DFT results

Ruddlesden-Popper Sr4Ru3O10 (space group I4/mmm) | r2SCAN | volume 13 Å³ per atom; vs observed: Sr4Ru3O10 (Cmce): volume = 12.87 Å³/atom (diffraction)
monoclinic La2Cu7Al3 (space group P2/m) | r2SCAN | volume 17 Å³ per atom
tetragonal Na2CoH5 (space group P4/mmm) | r2SCAN | volume 10 Å³ per atom
Hf2C (space group P-3m1) | r2SCAN | volume 16 Å³ per atom
monoclinic BaBeUS4 (space group P2_1/m) | r2SCAN | volume 23 Å³ per atom
Tb6Al3Si (space group I4/mcm) | r2SCAN | volume 26 Å³ per atom
FrH2AsO4 (space group Fdd2) | r2SCAN | volume 17 Å³ per atom
cubic Fe3Ge (space group Fm-3m) | r2SCAN | volume 12 Å³ per atom; vs observed: Fe3Ge (P63/mmc): volume = 12.21 Å³/atom (diffraction)
triclinic CaCo2Mn4O12 (space group P1) | r2SCAN+U+rVV10 | volume 11 Å³ per atom
AgPb2NpO8 (space group C2/m) | r2SCAN | volume 14 Å³ per atom
hexagonal Er2Co7B3 (space group P6/mmm) | r2SCAN | volume 11 Å³ per atom
hexagonal Li3Sc3SnGe2 (space group P-62m) | r2SCAN | volume 18 Å³ per atom
orthorhombic Sc2Co5B4 (space group Fmmm) | r2SCAN | volume 10 Å³ per atom
Ba2SrPd2 (space group P4/mbm) | r2SCAN | volume 33 Å³ per atom
triclinic CsRbFe2Br8 (space group P-1) | r2SCAN+U+rVV10 | volume 38 Å³ per atom
Sr2InSnSe5 (space group Cmc21) | r2SCAN+rVV10 | volume 27 Å³ per atom
monoclinic KAgYCl6 (space group C2) | r2SCAN+rVV10 | volume 29 Å³ per atom
tetragonal MoFe4 (space group I4/m) | r2SCAN | volume 12 Å³ per atom
Ag6Ga5 (space group C2/m) | r2SCAN | volume 18 Å³ per atom
Y3RhIn3Sn2 (space group P-62m) | r2SCAN | volume 24 Å³ per atom
monoclinic La5Rh2Ge5 (space group C2/m) | r2SCAN | volume 25 Å³ per atom
orthorhombic CrRuAs (space group Pnma) | r2SCAN | volume 15 Å³ per atom
tetragonal YTi2Ga2 (space group I4/mmm) | r2SCAN | volume 20 Å³ per atom
triclinic C8H21NO3Se (space group P-1) | r2SCAN+rVV10 | volume 8 Å³ per atom